First-principles data

We ran rVV10 on CuV2S4 [Fd-3m] and found that its formation energy per atom is -0.8 eV per atom. When AlCl3 [C2/m] is calculated with r²SCAN+D3, the formation energy per atom is -1.8 eV per atom. In experiments on it, the formation enthalpy is -704.6 kJ/mol, or -1.826 eV/atom (298 K). When scheelite-type SrWO4 is calculated with PBE+D3, the formation energy per atom is -2.7 eV per atom. When it is measured, the formation enthalpy is -1639 kJ/mol (298 K, Barin's thermochemical tables). When Co3Sn2S2 [R-3m] is calculated with rVV10, the formation energy per atom is -0.3 eV per atom. We ran r²SCAN+rVV10 on half-Heusler TiPtSn [F-43m] and found that its formation energy per atom is -0.9 eV per atom. When α-SrSiO3 [C2/c] is calculated with r2SCAN, the formation energy per atom is -3.3 eV per atom. Measurements on SrSiO3 (C2/c) find a formation enthalpy of -371.2 kcal/mol, or -3.219 eV/atom (single crystal, 298 K). We ran PBE0 on T′-Nd2CuO4 [I4/mmm] and found that its formation energy per atom is -2.7 eV per atom. When pyrite-type MnTe2 is calculated with vdW-DF2, the formation energy per atom is -0.1 eV per atom. Measurements on it find a formation enthalpy of -123.4 kJ/mol (cubic, 298 K). When CaC2-type SrC2 is calculated with rev-vdW-DF2, the formation energy per atom is -0.1 eV per atom. In the lab, it shows a formation enthalpy of -0.292 eV/atom (tetragonal, 298 K). We ran HSE06, corrected for spin-orbit coupling on eta-AuSn4 [Ccce] and found that its formation energy per atom is 0.0 eV per atom. In experiments on AuSn4 (Aea2), the formation enthalpy is -39.5 kJ/mol (solution calorimetry). When Tm2ZnS4 [Pnma] is calculated with revPBE+D3, the formation energy per atom is -1.8 eV per atom. We ran PBE+D3 on RbCuZrS3 [Cmcm] and found that its formation energy per atom is -1.3 eV per atom. We ran vdW-DF2 on Ba5Ta4O15 [P-3m1] and found that its formation energy per atom is -3.4 eV per atom. We ran rVV10 on B2 ErAu and found that its formation energy per atom is -0.9 eV per atom. We ran MACE-MPA-0 (a learned potential that was trained on PBE), at its own relaxed structure and not DFT's on rutile-type MgH2 and found that its formation energy per atom is -0.2 eV per atom. Experimentally, MgH2 (P42/mnm) has a formation enthalpy of -74 kJ/mol (from hydrogen-saturated metal and H2 gas, van't Hoff plot). When Cs2ZnGe3Te8 [P212121] is calculated with vdW-DF-cx, the formation energy per atom is -0.4 eV per atom. When filled skutterudite LaRu4P12 is calculated with SCAN, the formation energy per atom is -0.8 eV per atom. We ran optB88-vdW on chalcopyrite-type ZnGeP2 and found that its formation energy per atom is -0.2 eV per atom. In experiments on ZnGeP2 (I-42d), the formation enthalpy is -96.7 kJ/mol. When rock-salt SrS [Fm-3m] is calculated with PBE, the formation energy per atom is -2.2 eV per atom. As measured, SrS (Fm-3m) has a formation enthalpy of -472.4 kJ/mol (298 K). We ran r²SCANh on Cs2HfF6 [P-3m1] and found that its formation energy per atom is -3.8 eV per atom. We ran PBE on ErPt3 [Pm-3m] and found that its formation energy per atom is -1.0 eV per atom. Experimentally, ErPt3 (Pm-3m) has a formation enthalpy of -374.4 kJ/mol, or -0.9701 eV/atom (powder, direct synthesis calorimetry). We ran LDA on AgInTe2 [I-42d] and found that its formation energy per atom is -0.2 eV per atom. In the lab, it shows a formation enthalpy of -115.1 kJ/mol (powder, 298 K, solid-state EMF at 420-489 K). We ran HSE06+D3 on Th2Se5 [Pbcn] and found that its formation energy per atom is -1.8 eV per atom. When tellurantimony (Sb2Te3) is calculated with r²SCAN+rVV10, the formation energy per atom is -0.1 eV per atom. As measured, Sb2Te3 (R-3m) has a formation enthalpy of -56.5 kJ/mol (rhombohedral, 298 K). We ran rVV10 on defect chalcopyrite CdGa2S4 [I-4] and found that its formation energy per atom is -0.7 eV per atom. We ran HSEsol on natrotantite (Na2Ta4O11) and found that its formation energy per atom is -2.9 eV per atom. When monoclinic CuF2 is calculated with r2SCAN, the formation energy per atom is -1.8 eV per atom. In the lab, it shows a formation enthalpy of -131.2 kcal/mol (298 K). When CsCl-type CsAu is calculated with HSE06, the formation energy per atom is -0.3 eV per atom. We ran BLYP on inverse spinel Fe2TiO4 [Imma] and found that its formation energy per atom is -2.0 eV per atom. Measurements on Fe2TiO4 (ulvospinel, Fd-3m) find a formation enthalpy of -1497.4 kJ/mol (298.15 K). When c-BN is calculated with BEEF-vdW, the formation energy per atom is -1.1 eV per atom. Experimentally, it has a formation enthalpy of -266.8 kJ/mol, or -1.383 eV/atom (cubic (c-BN), 298 K, fluorine combustion calorimetry). When TiCl4 [P21/c] is calculated with HSEsol, the formation energy per atom is -1.7 eV per atom. We ran vdW-DF2 on RbBiGeS4 [P21/c] and found that its formation energy per atom is -0.7 eV per atom.